Q: What does PBEsol+DMFT give for MnHgBr2 (C2/m) (on the lattice of MnHgCl2)?
A: The largest lasting magnetic moment of any d shell in the paramagnetic regime is 4.831 μ_B and the largest instantaneous d-electron local moment is 4.848 μ_B.

Q: What does optPBE-vdW give for FeV2S6 (C2/m) (+1% uniaxial strain along [010])?
A: The density of electronic states g(E) within roughly 0.2 eV on either side of the Fermi level is 0.404 states/eV per atom.

Task: estimate the PBEsol result for O8 V2 W1 (Cmm2) (biaxially strained by +0.5% in the (001) plane).
Answer: atomic volume 12.8 Å³/atom

Q: What does r2SCAN+D3(BJ) give for C19H14F6N2 (P-1) (remark: doubtful: the cell isn't fully relaxed)?
A: The reciprocal of the direction-averaged inverse hole effective mass is 5.260 m_0.

Q: What does RPA@r2SCAN give for H1 Na1 Se1 (P2_1/m) (remark: doubtful: it includes the strain energy of another functional's geometry)?
A: The heat of formation is -0.72 eV per atom.
As measured, H1 Na1 Se1 (II, R-3m) has a formation enthalpy of -27.8 kcal/mol.

Q: What does LAK give for 1T-TaS2 (+2% uniaxial strain parallel to [11-20])?
A: The density of electronic states g(E) within roughly 0.2 eV on either side of the Fermi level is 0.511 states/eV per atom and the average Fermi velocity is 5.345 10⁵ m/s.

Task: estimate the WC result for C4 Nb2 Ti3 (C2/m).
Answer: density of electronic states g(E) within roughly 0.2 eV on either side of the Fermi level 0.359 states/eV per atom

Q: What does r2SCAN+D3(BJ)-ATM give for XeCl4 (I4/m) (at 4 GPa)?
A: The reciprocal of the direction-averaged inverse hole effective mass is 1.248 m_0.

Task: estimate the PET-OMAD-S (machine-learned potential) result for Pb3HgSe4 (P4/mmm).
Answer: c44 10.37 GPa, Voigt-Reuss-Hill Poisson ratio ν_VRH 0.323, vL (polycrystal) 2.995 km/s, transverse acoustic velocity vT in polycrystalline form 1.533 km/s and θD from the mean sound velocity 170.3 K

Q: What does HSE06 give for Nb1 S8 Se2 Sn4 (P3m1) (remark: doubtful: it includes the strain energy of another functional's geometry)?
A: The heat of formation is -0.50 eV per atom.

Task: estimate the r2SCAN result for Mg1 Mo5 S8 (F-43m) (cell parameters taken from MgMo5Se8).
Answer: arithmetic mean of the Voigt and Reuss shear moduli 36.09 GPa, polycrystalline Young's modulus (Hill) 89.02 GPa, c11 89.78 GPa, c12 38.54 GPa and c44 45.41 GPa

Q: What does SevenNet-l3i5 (machine-learned potential) give for Cu3 In1 Sr1 Te4 (Ama2)?
A: The heat of formation is -0.49 eV per atom.

Task: estimate the LDA result for S2 Sb1 (C2/m).
Answer: calculated E_gap 0.99 eV

Q: What does PBEsol give for Ge1 In1 Mn2 (P4/mmm)?
A: The c12 is 91.23 GPa, the c13 is 89.18 GPa, the c33 is 194.4 GPa, the c44 is 59.31 GPa, the maximum local spin moment is 1.934 μ_B and the E_MAE (easy axis > 0) is 0.050 meV per atom.

Q: What does LDA give for Ca4ZnPb2 (R-3m) (remark: doubtful: it includes the strain energy of another functional's geometry)?
A: The heat of formation is -0.54 eV per atom.

Q: What does PBEsol give for Lu1 Te1 (P6_3/mmc)?
A: The atomic volume is 26.4 Å³/atom.
In experiments on Lu1 Te1 (Fm-3m), the volume is 26.48 Å³/atom (diffraction).

Task: estimate the PBEsol result for V3Fe4 (I4/mmm) (remark: doubtful).
Answer: net spin moment 0.85 μB/atom

Task: estimate the MACE-MPA-0 (machine-learned potential) result for Ag1 Au1 Sc1 (I4mm).
Answer: arithmetic mean of the Voigt and Reuss shear moduli 49.39 GPa, polycrystalline Young's modulus (Hill) 129.1 GPa, c11 140.8 GPa, c12 98.60 GPa, c13 80.84 GPa and c33 207.9 GPa

Task: estimate the rVV10 result for C6Cl4O2 (P21/c) (-1.5% biaxial strain in the (001) plane).
Answer: calculated E_gap 1.17 eV

Task: estimate the LDA result for C1 Fe2 Ge2 Hf1 Y1 (Cm) (under 7.5 GPa).
Answer: calculated E_gap 0.00 eV

Task: estimate the PET-OMat-S (machine-learned potential) result for Mn3 O6 W1 (R-3) (-1.5% uniaxial strain parallel to [11-20]) (remark: not the ground state).
Answer: energy relative to the unstrained structure 1.092 meV per atom and axial stress under uniaxial loading (tensile positive) -1.828 GPa

Q: What does r2SCAN give for Hf1 O3 Sr1 (Cmcm) (+1% uniaxial strain parallel to [100])?
A: The electron effective mass m* is 0.55 m_0.

Task: estimate the r2SCAN+D4 result for C11H7N (P2_1) (under biaxial strain of +2.25% in the (001) plane, other dimensions fixed).
Answer: reciprocal of the direction-averaged inverse hole effective mass 3.134 m_0, energy relative to the unstrained structure 0.655 meV per atom and average of the two in-plane principal stresses (tension taken as positive) 0.424 GPa

Q: What does PET-OMat-S (machine-learned potential) give for Ge2 Pb1 Se1 Te2 (I4/mmm)?
A: The heat of formation is -0.21 eV per atom.

Task: estimate the HSE06 result for Au1 Co4 Ta1 (F-43m).
Answer: density of electronic states g(E) within roughly 0.2 eV on either side of the Fermi level 0.559 states/eV per atom, DOS spin polarization near EF -22.10 % and maximum local spin moment 2.069 μ_B

Task: estimate the HSE06 result for Au7AgCuSn3 (Imm2) (+1.2% uniaxial strain along [010]).
Answer: density of electronic states g(E) within roughly 0.4 eV on either side of the Fermi level 0.267 states/eV per atom

Task: estimate the BLYP result for Ba1 Hf1 O6 Pb2 (P4mm).
Answer: calculated E_gap 0.46 eV

Q: What does PBEsol give for Co1 Ge2 Hf2 (C2/m) (under 15 GPa)?
A: The atomic volume is 14.8 Å³/atom.

Task: estimate the MACE-MPA-0 (machine-learned potential) result for Al2 Au5 Bi2 Co1 (P3m1) (remark: without LO-TO splitting).
Answer: maximum zone-center phonon frequency (no LO-TO splitting) 256 cm⁻¹

Task: estimate the r2SCAN result for HfPd (P4/nmm).
Answer: θD from the mean sound velocity 265.7 K

Task: estimate the MACE-MPA-0 (machine-learned potential) result for Co1 Pt7 Si2 (I4/mmm).
Answer: atomic volume 15.3 Å³/atom

Task: estimate the PBEsol result for PuAl2 (P6/mmm) (remark: not the ground state).
Answer: c13 48.34 GPa, c33 63.75 GPa, c44 78.66 GPa, maximum local spin moment 4.767 μ_B, Voigt-Reuss-Hill Poisson ratio ν_VRH 0.184 and vL (polycrystal) 4.013 km/s